Mo2SSe2Te (#156); r²SCAN+rVV10 (remark: without LO-TO splitting); highest optical phonon frequency at Γ: 379 cm⁻¹
Ga2PSb (#160); r2SCAN meta-GGA (remark: without LO-TO splitting); highest optical phonon frequency at Γ: 357 cm⁻¹
TaWSe3S (#6), (001) in-plane biaxial strain of +1.5%; rVV10 (remark: without LO-TO splitting); highest optical phonon frequency at Γ: 337 cm⁻¹
Sr6SnS8 (#225), fixed Ca6SnS8 cell; r2SCAN meta-GGA (remark: without LO-TO splitting); highest optical phonon frequency at Γ: 316 cm⁻¹
Zn2HgAsI3 (Pm), +2.4% biaxial strain in the (010) plane; GGA-PBEsol (remark: without LO-TO splitting); highest optical phonon frequency at Γ: 251 cm⁻¹
SnPb2SiO8 (C2/m); GGA-PBEsol (remark: without LO-TO splitting); highest optical phonon frequency at Γ: 708 cm⁻¹
Co3Ni (#221), at a pressure of 1.5 GPa; DFT-LDA (remark: without LO-TO splitting); highest optical phonon frequency at Γ: 275 cm⁻¹
TaCuPtPd (#119); SevenNet-0 (machine-learned potential) (remark: without LO-TO splitting); highest optical phonon frequency at Γ: 193 cm⁻¹
ZrNiB4 (Cmmm); PET-OMat-S (machine-learned potential) (remark: without LO-TO splitting); highest optical phonon frequency at Γ: 976 cm⁻¹
BaFeRhP2 (I-4m2); r2SCAN meta-GGA (remark: without LO-TO splitting); highest optical phonon frequency at Γ: 401 cm⁻¹
HfTeH2 (#166); optB88-vdW (remark: without LO-TO splitting); highest optical phonon frequency at Γ: 1264 cm⁻¹
KBrF2 (#166); PET-MAD-S 1.6 (machine-learned potential) (remark: without LO-TO splitting); highest optical phonon frequency at Γ: 473 cm⁻¹
Hf2V3Co (R-3m), +2% uniaxial strain along [11-20], other dimensions held; GGA-PBEsol (remark: without LO-TO splitting); highest optical phonon frequency at Γ: 319 cm⁻¹
BaCaZn2Cd2 (P-3m1); HSE06 hybrid DFT (remark: without LO-TO splitting); highest optical phonon frequency at Γ: 171 cm⁻¹
LaPtI (#164), (0001) in-plane biaxial strain of +2.25%; rev-vdW-DF2 (remark: without LO-TO splitting); highest optical phonon frequency at Γ: 163 cm⁻¹
In2S3 (C2/m), +2% biaxial strain in the (001) plane; r2SCAN meta-GGA (remark: without LO-TO splitting); highest optical phonon frequency at Γ: 305 cm⁻¹ [measured: unstrained In2S3 (beta, I41/amd): highest zone-centre phonon = 368 cm⁻¹ (300 K, Raman)]